Formula	Symmetry	System	Theory	Remark	Result	expt.
Ga3Sc4PN8	Pm	-	GGA-PBE	-	mean distance from the P site to its 2 nearest neighbours 1.713 Å	-
33R-SiC	R3m	-2% uniaxial strain along [1-100]	DFT-LDA	-	volume 10.1 Å³ per atom	unstrained SiC (P3m1): volume = 10.34 Å³/atom (diffraction)
NbRb3O8	I-42m	-1.5% biaxial strain in the (100) plane, other dimensions held	GGA-PBE	-	mean electron effective mass 2.24 electron masses	-
AlInSc2N4	Cm	at 10 GPa	r2SCAN+D3(BJ)	-	hole mass (harmonic mean over directions) 0.562 m_e	-
BiLiCa	P4/nmm	-	GGA-PBEsol	without LO-TO splitting	highest zone-center phonon frequency 356 cm⁻¹	-
BeNa2SiO4	Pc	-	MACE-MPA-0 (machine-learned potential)	-	shear modulus (Hill average) 53.68 GPa; Young's modulus (Hill average) 134.1 GPa; Poisson's ratio (Hill average) 0.249; longitudinal speed of sound in a polycrystal 7.648 km/s; transverse speed of sound in a polycrystal 4.422 km/s; elastic Debye temperature 654.7 K	-
SiGe	P6_3/mmc	-	DFT-LDA	-	density of states within about 0.2 eV of the Fermi level 0.365 states/eV per atom; mean Fermi velocity 10.95 10⁵ m/s; energy relative to the Cm structure 281.8 meV/atom	-
Au	Im-3m	-	MS2	doubtful	density of states within about 0.2 eV of the Fermi level 0.277 states/eV per atom	-
CuPt2Co	P-6m2	-	GGA-PBE	-	density 15.38 g/cm³; mean distance to the nearest neighbour 2.651 Å; lattice constant a 2.723 Å; lattice constant c 8.615 Å; mean distance from the Pt site to its 12 nearest neighbours 2.695 Å	-
Sn	P4/nmm	-	PET-OMat-S (machine-learned potential)	-	highest zone-centre vibration of the computed cell 98.74 cm⁻¹	-
Ti2SrBaO6	Amm2	+3% uniaxial strain along [010], other dimensions held	GGA-PBE	-	calculated smallest direct gap 2.172 eV	Ti2SrBaO6 (alloy, Pm-3m): smallest direct gap = 3.96 eV (film, optical transmittance)
Zr4S7Se	R3m	-	BLYP	-	volume 25.6 Å³ per atom	-
Sb2SeTe2	-	sheet	HSE06@PBE	doubtful: the step to a band edge, which was taken from another method's bands, may not hold here	ionization potential 5.77 eV	-
Cd3HgS2Te2	P3m1	-	GGA-PBEsol	-	density 6.035 g/cm³; mean distance to the nearest neighbour 2.608 Å; lattice constant a 4.361 Å; lattice constant c 14.32 Å; mean distance from the Cd site to its 4 nearest neighbours 2.673 Å	-
Zn6S3Se2Te	P3m1	-	Stillinger-Weber (force field)	-	elastic constant C44 30.08 GPa; Poisson's ratio (Hill average) 0.332; longitudinal speed of sound in a polycrystal 5.457 km/s; transverse speed of sound in a polycrystal 2.736 km/s; elastic Debye temperature 323.6 K	-
PdK2C2	P-3m1	-	GGA-PBE	-	mean electronic relative permittivity 5.512; long-wavelength refractive index (mean over directions) 2.348	-
ZrMo3C2N2	P-3m1	+1% biaxial strain in the (11-20) plane	GGA-PBEsol	-	calculated band gap 0.00 eV	-
Co2Pt2SiGe3	Pm	-	AM05	-	calculated band gap 0.00 eV	-
vacancy-ordered double perovskite SnCs2I6	-	+2% uniaxial strain along [001], other dimensions held	r²SCAN	-	mean distance to the nearest neighbour 3.177 Å; shortest distance from I to its first shell of neighbours 2.885 Å; longest distance from I to its first shell of neighbours 2.896 Å	-
In2PAs	R3m	-	GGA-PBE	-	formation energy -0.23 eV per atom	-
AlYScN3	Imm2	-	SevenNet-l3i5 (machine-learned potential)	-	volume 11.8 Å³ per atom	-
Fe3Re2C	P4_12_12	-	GGA-PBE	-	lattice constant a 6.510 Å; lattice constant c 6.510 Å	-
Bi2InAg	Immm	-2% biaxial strain in the (001) plane	PET-OMAD-S (machine-learned potential)	-	energy relative to the unstrained cell 3.720 meV/atom; mean in-plane stress, positive in tension -1.128 GPa	-
GaInSe2	P-3m1	-	PBE+D3(BJ)	-	hole mass (harmonic mean over directions) 0.135 m_e	-